Simulation summary

According to DFT (r2SCAN), Ta6AlSiC4 [P-6m2] has a unit-cell parameter a of 3.109 angstrom and a length of lattice vector c of 18.64 angstrom.
According to DFT-PBE, a neutral Al vacancy (site 1 of 4) in Al4N2SbP [Pm] (32-atom cell) has a mean radial shift ⟨Δr⟩ of the defect's first neighbours (negative if inward) of 0.243 angstrom and a largest atomic shift in the host crystal of 0.358 angstrom.
According to AM05, GaAlNAs [P3m1] has a density of electronic states g(E) within roughly 0.2 eV on either side of the Fermi level of 0.102 states/eV per atom.
According to DFT (r2SCAN), TaZrCN [P3m1] has a density of electronic states g(E) within roughly 0.4 eV on either side of the Fermi level of 0.570 states/eV per atom.
At the PET-OMat-S (machine-learned potential) level, a nanosheet of monoclinic TiSnSe₄ [P2/m, no. 10] (number of layers: 1) (remark: doubtful: it includes the strain energy of another functional's geometry) shows an E_f of -0.67 eV atom⁻¹.
At the MACE-MPA-0 (machine-learned potential) level, ScGaAl2O6 [Cm] shows a volume of 10.9 Å3/atom.
At the MACE-MPA-0 (machine-learned potential) level, Zn substituting for B in w-BN [P63mc] (1 in 18) shows a substitution energy E_sub of 5.34 eV.
According to DFT-PBEsol, Pb substituting for Sn (8-fold site) in shandite-type Ni3Sn2S2 [R-3m] (1 in 8) (remark: doubtful) has a density of electronic states g(E) within roughly 0.4 eV on either side of the Fermi level of 0.470 states/eV per atom.
According to DFT-PBEsol, the (11-20) surface of In5P2AsSb2 [R3m] (6.5 Å film) has a computed VBM–CBM gap of 0.35 eV.
At the BLYP level, a (110)-oriented tetragonal Fe₄Co surface [I4/m, no. 87] (d_slab = 13.5 Å) (remark: doubtful: it includes the strain energy of another functional's geometry) shows a surface energy of 2.13 J/m².
According to DFT (r2SCAN), Hf5NbC6 [C2/m] (remark: doubtful: it includes the strain energy of another functional's geometry) has an E_f of -1.12 eV atom⁻¹.
According to DFT-PBE, monoclinic Pd₂AuAgCu₂Sn₂ [Pm, no. 6] has a density of 10.80 g/cm³, a mean nearest-neighbour distance of 2.766 angstrom, a unit-cell parameter a of 5.149 angstrom, a b of 4.588 angstrom, a length of lattice vector c of 5.740 angstrom and a lattice angle β of the conventional cell of 90.89 degrees.
According to r²SCAN+D3(BJ)-ATM, S_N (site 3 of 3) in rhombohedral HfTi₄N₅ [R-3m, no. 166] (20% S-doped) has a density of electronic states g(E) within roughly 0.4 eV on either side of the Fermi level of 0.478 states/eV per atom.
At the PET-OMat-S (machine-learned potential) level, monoclinic Ga₃Al₂PSb₃As [Cm, no. 8] shows an E_f of -0.24 eV atom⁻¹.
According to DFT-PBE, monoclinic Rb₂Cd₈AsP₅ [P2/m, no. 10] has a computed VBM–CBM gap of 0.00 eV.
According to DFT (r2SCAN), orthorhombic ScBiO₂Se [Cmcm, no. 63] has a direction-averaged hole mass mh (harmonic mean) of 0.500 m_0 and a highest phonon frequency at q = 0 for the cell used in the calculation of 612.9 cm-1.
At the PBE+D3 level, Sᵢ× in orthorhombic Al₄GeSiS₁₀ [Pmn2₁, no. 31] (periodic cell with 32 atoms) shows a computed widest DOS gap near the Fermi level EF of 1.120 eV and a computed energy separation between the highest filled and lowest empty states of 1.120 eV.
At the optB86b-vdW level, a (001)-oriented ullmannite-type PdSbTe surface (d_slab = 6.6 Å) (remark: doubtful: it includes the strain energy of another functional's geometry) shows a surface energy of 0.70 J/m².
According to DFT-PBEsol, a (11-20)-oriented hexagonal YSc surface [P-6m2, no. 187] (d_slab = 10.3 Å) has a mean nearest-neighbour distance of 3.233 angstrom, a height difference between the highest and lowest nuclei in the film of 8.742 angstrom and a minimum interatomic distance of 3.179 angstrom.
At the DFT-PBEsol level, cubic NaLi₃Cl₄ [Pm-3m, no. 221] shows an average electronic part of the relative permittivity of 2.896, a directionally averaged long-wavelength refractive index of 1.702 and a birefringence Δn (ne − no) of 0.000.
At the DFT-PBEsol level, hexagonal LiIr [P-6m2, no. 187] shows a unit-cell parameter a of 2.638 angstrom and a length of lattice vector c of 4.363 angstrom. As measured, it has a = 2.65, c = 4.399 Å (hexagonal, isostructural to LiRh (P-6m2), powder XRD).
According to MACE-MPA-0 (machine-learned potential), monoclinic Cs₂O₆BrCl [Cm, no. 8] has a volume of 22.3 Å3/atom.
At the HSE06@PBE level, a nanosheet of In₁₀AlGaTe₁₂ shows a computed VBM–CBM gap of 2.04 eV.
At the DFT-PBEsol level, the (11-20) surface of HfNbAlC [P-3m1] (8.0 Å film) (remark: doubtful: it includes the strain energy of another functional's geometry) shows a surface energy of 2.70 J/m².